Computed values

ordered Mg0.5Cd0.5Se [R3m]
functional: PBEsol
V/N: 27.1 Å³/atom

SrCa2Se3 [P-3m1]
functional: PET-OMAD-S (machine-learned potential)
V/N: 26.7 Å³/atom

PtSSe [P3m1]
functional: rVV10
V/N: 20.4 Å³/atom

ordered Sr0.5Ca0.5SnN2 [P4mm]
functional: PBEsol
V/N: 16.0 Å³/atom

TaVN2 [Pmn21]
functional: r2SCAN
V/N: 11.9 Å³/atom

RaO2 [C2/m]
functional: r2SCAN
V/N: 18.1 Å³/atom

ordered BaTeSe0.5S0.5 [P1]
functional: HSE06
V/N: 36.9 Å³/atom

Ti3ZnC [P63/mmc]
functional: HSE06
V/N: 13.9 Å³/atom

ordered Hg0.4Zn0.6S [R3m]
functional: LDA
V/N: 21.2 Å³/atom

ordered KNa0.5Li0.5Te [P-4m2]
functional: PET-OMat-S (machine-learned potential)
V/N: 33.4 Å³/atom

Cs2CdTe2 [Ibam]
functional: PBEsol
V/N: 44.1 Å³/atom

KLaS2 [R-3m], uniaxially strained by -1.5% along [1-100]
functional: SOGGA
V/N: 27.7 Å³/atom
lab value: unstrained KLaS2 (R-3m): volume = 28.79 Å³/atom (300 K, diffraction)

ordered Sn0.4Ge0.2Si0.4 [R-3m], ε_biax = -0.8% in the (0001) plane
functional: r2SCAN
V/N: 25.9 Å³/atom

HfS2 [R-3m], uniaxially strained by +1% along [0001]
functional: HSE06+D3
V/N: 23.4 Å³/atom

Al3InS6 [Cm], +1% biaxial strain in the (001) plane
functional: PBEsol
V/N: 25.5 Å³/atom

ordered SrGaAlTe2.5S1.5 [P1]
functional: PBEsol
V/N: 28.7 Å³/atom

BaSrGeSe4 [Pm]
functional: PBEsol
V/N: 28.9 Å³/atom

Fe2Ni2Al [R-3m]
functional: PET-OMat-S (machine-learned potential)
V/N: 11.7 Å³/atom

Heusler HfPd2Sn [Fm-3m]
functional: LDA
V/N: 16.9 Å³/atom

TiAuGa [F-43m], ε_biax = -3.6% in the (001) plane
functional: PBEsol
V/N: 17.7 Å³/atom

In2GaAlP3Bi [Cm]
functional: MACE-MPA-0 (machine-learned potential)
V/N: 26.5 Å³/atom

Ruddlesden-Popper Ba2ZrO4, at p = 9 GPa
functional: rigid-ion Morse (force field)
V/N: 15.9 Å³/atom
lab value: Ba2ZrO4 (I4/mmm) at ambient pressure: volume = 17.16 Å³/atom (diffraction)

HfHgCu4 [F-43m]
functional: HSE06
V/N: 14.4 Å³/atom

ZrNbRu [I4mm]
functional: r2SCAN
V/N: 17.7 Å³/atom